Simulation summary

Formula & Space group & Case & Functional & Remark & Result & expt. \\
\hline
orthorhombic HfSi$_{3}$V$_{2}$ & #65 & - & PBEsol & - & mass density 7.179 g cm⁻³; mean nearest-neighbor separation 2.503 Å; cell parameter a 3.499 Å; length of lattice vector b 4.355 Å; cell parameter along the c axis 11.07 Å; mean distance d$_{avg}$ of the 12 nearest atoms from the V site 2.680 Å & - \\
orthorhombic ordered Rb$_{0.5}$Li$_{0.5}$TaO$_{3}$ & #38 & - & PBE & - & mass density 6.969 g cm⁻³; mean nearest-neighbor separation 2.022 Å; cell parameter a 7.974 Å; length of lattice vector b 5.677 Å; cell parameter along the c axis 5.793 Å; mean distance d$_{avg}$ of the 7 nearest atoms from the Rb site 2.847 Å & - \\
cubic FeIrMn$_{6}$N$_{2}$ & #225 & biaxial ε$_{∥}$ = -1.2%, (001) plane & PBE & - & mass density 9.771 g cm⁻³; mean nearest-neighbor separation 2.009 Å; shortest Mn nearest-neighbour distance 1.849 Å; distance from Mn to its farthest first-shell neighbor 1.882 Å; ε$_{zz}$ (z normal to the (001) plane) 0.552 % & - \\
cubic Ag$_{2}$O & #224 & +0.8% axial strain in the [110] direction & PBE & - & mass density 6.915 g cm⁻³; mean nearest-neighbor separation 2.083 Å; shortest O nearest-neighbour distance 2.082 Å; distance from O to its farthest first-shell neighbor 2.084 Å; mean strain normal to the load axis -0.398 % & unstrained Ag2O (cubic, Pn-3m): density = 7.22 g/cm³ (298 K) \\
cubic CoTi & #221 & - & PBEsol & - & mass density 7.001 g cm⁻³; mean nearest-neighbor separation 2.543 Å; cell parameter a 2.937 Å; mean distance d$_{avg}$ of the 8 nearest atoms from the Co site 2.543 Å & a = 2.994 Å (bcc, 298 K) \\
2H delafossite CuGaO$_{2}$ & - & - & PBEsol & - & mass density 6.304 g cm⁻³; mean nearest-neighbor separation 1.879 Å; cell parameter a 2.967 Å; cell parameter along the c axis 11.42 Å; mean distance d$_{avg}$ of the 6 nearest atoms from the Ga site 1.990 Å & CuGaO2 (R-3m): density = 6.034 g/cm³ (X-ray) \\
trigonal Ge$_{2}$Sc$_{2}$Se$_{5}$ & #164 & - & rev-vdW-DF2 & - & mass density 4.954 g cm⁻³; mean nearest-neighbor separation 2.718 Å; cell parameter a 3.913 Å; cell parameter along the c axis 15.93 Å; average distance from the Se site to its first coordination shell 2.772 Å & - \\
hcp Li & #194 & - & PBE & - & mass density 0.569 g cm⁻³; mean nearest-neighbor separation 3.042 Å; cell parameter a 3.077 Å; cell parameter along the c axis 4.939 Å; mean distance d$_{avg}$ of the 12 nearest atoms from the Li site 3.060 Å & density = 0.544 g/cm³ (hcp, 78 K, X-ray diffraction), a = 3.103 Å (hcp, 78 K, X-ray diffraction) \\
tetragonal O$_{5}$WZr & #107 & - & PBEsol & - & mass density 4.312 g cm⁻³; mean nearest-neighbor separation 1.872 Å; cell parameter a 5.303 Å; cell parameter along the c axis 9.725 Å; mean distance d$_{avg}$ of the 5 nearest atoms from the Zr site 2.022 Å & - \\
orthorhombic ordered Hf$_{0.5}$Zr$_{0.5}$O$_{2}$ & #18 & - & r2SCAN & - & mass density 7.510 g cm⁻³; cell parameter a 4.933 Å; length of lattice vector b 5.223 Å; cell parameter along the c axis 5.727 Å; shortest Zr nearest-neighbor distance 2.048 Å & - \\
monoclinic AlLaNb$_{2}$O$_{8}$ & #8 & - & r2SCAN & - & mass density 4.587 g cm⁻³; mean nearest-neighbor separation 1.910 Å; cell parameter a 12.75 Å; length of lattice vector b 3.863 Å; cell parameter along the c axis 7.557 Å; β angle of the conventional unit cell 111.0 deg & - \\
tetragonal CCaCoO$_{2}$ & #123 & - & PBE & - & mass density 4.269 g cm⁻³; mean nearest-neighbor separation 2.027 Å; cell parameter a 3.992 Å; cell parameter along the c axis 3.491 Å; mean distance d$_{avg}$ of the 12 nearest atoms from the Ca site 2.709 Å & - \\
hexagonal As$_{2}$Br$_{2}$NbSb & #187 & - & PBE+D3(BJ) & - & mass density 5.555 g cm⁻³; mean nearest-neighbor separation 2.801 Å; cell parameter a 3.796 Å; cell parameter along the c axis 12.56 Å; mean distance d$_{avg}$ of the 3 nearest atoms from the Br site 3.044 Å & - \\
Na2IBr & P4/mmm & - & r2SCAN & - & mass density 3.459 g cm⁻³; mean nearest-neighbor separation 3.113 Å; cell parameter a 4.415 Å; cell parameter along the c axis 6.225 Å; mean distance d$_{avg}$ of the 6 nearest atoms from the Na site 3.119 Å & - \\
hexagonal Nb$_{3}$Se$_{4}$ & #176 & - & r2SCAN & - & mass density 6.398 g cm⁻³; mean nearest-neighbor separation 2.607 Å; cell parameter a 10.13 Å; cell parameter along the c axis 3.472 Å; average distance from the Se site to its first coordination shell 2.677 Å & a = 10.007, c = 3.467 Å (diffraction) \\
cubic Ag$_{3}$NbS$_{4}$ & #215 & - & PBEsol & - & mass density 4.327 g cm⁻³; mean nearest-neighbor separation 2.398 Å; cell parameter a 5.935 Å; mean distance d$_{avg}$ of the 4 nearest atoms from the Ag site 2.502 Å & - \\
cubic AuGeNi$_{2}$ & #225 & - & PBEsol & - & mass density 12.30 g cm⁻³; mean nearest-neighbor separation 2.570 Å; cell parameter a 5.935 Å; mean distance d$_{avg}$ of the 8 nearest atoms from the Ge site 2.570 Å & - \\
GaAlNAs & P2221 & - & PBE & - & mass density 4.648 g cm⁻³; mean nearest-neighbor separation 2.116 Å & - \\
tetragonal Se$_{3}$W & #130 & - & PBEsol & - & mass density 6.131 g cm⁻³; mean nearest-neighbor separation 2.345 Å; cell parameter a 6.169 Å; cell parameter along the c axis 11.98 Å; average distance from the Se site to its first coordination shell 2.406 Å & - \\
FeS & Fm-3m & - & PBEsol & not the ground state & mass density 5.502 g cm⁻³; mean nearest-neighbor separation 2.367 Å; cell parameter a 4.735 Å; mean distance d$_{avg}$ of the 6 nearest atoms from the Fe site 2.367 Å & FeS (troilite, P-62c): density = 4.83 g/cm³ (298 K, X-ray cell volume) \\
monoclinic GaN$_{2}$Y & #8 & - & PBE & - & mass density 5.272 g cm⁻³; mean nearest-neighbor separation 2.057 Å; cell parameter a 12.26 Å; length of lattice vector b 3.544 Å; cell parameter along the c axis 8.198 Å; β angle of the conventional unit cell 97.94 deg & - \\
tetragonal Te$_{8}$WZr & #89 & - & PBEsol & - & mass density 7.454 g cm⁻³; mean nearest-neighbor separation 2.840 Å; cell parameter a 6.481 Å; cell parameter along the c axis 6.873 Å; mean distance d$_{avg}$ of the 8 nearest atoms from the Zr site 2.944 Å & - \\
Al$_{2}$MgO$_{4}$ spinel & #227 & biaxial ε$_{∥}$ = -1%, (001) plane & PBEsol & - & mass density 3.580 g cm⁻³; mean nearest-neighbor separation 1.916 Å; shortest Al nearest-neighbour distance 1.913 Å; distance from Al to its farthest first-shell neighbor 1.930 Å; ε$_{zz}$ (z normal to the (001) plane) 1.137 % & unstrained Al2MgO4 (spinel, Fd-3m): density = 3.55 g/cm³ (given as specific gravity) \\
icosahedral boron arsenide (AsB$_{6}$) & - & - & PBE & - & mass density 3.563 g cm⁻³; mean nearest-neighbor separation 1.790 Å; cell parameter a 6.154 Å; cell parameter along the c axis 11.92 Å; mean distance d$_{avg}$ of the 3 nearest atoms from the As site 2.006 Å & density = 3.58 g/cm³ (rhombohedral), a = 6.16, c = 11.93 Å (rhombohedral) \\